Calculated properties

CaV4O8 (space group R-3m) by SevenNet-0 (machine-learned potential) → volume 13.2 Å³/atom
rock salt yttrium monoantimonide by optB86b-vdW → volume 29.2 Å³/atom; vs measured: volume = 29.28 Å³/atom (diffraction)
VZr (space group No. 221), +2.4% uniaxial strain along [001] by PBE+rVV10L → volume 18.9 Å³/atom
SrSn2O3 (space group No. 11) by PBEsol → volume 17.1 Å³/atom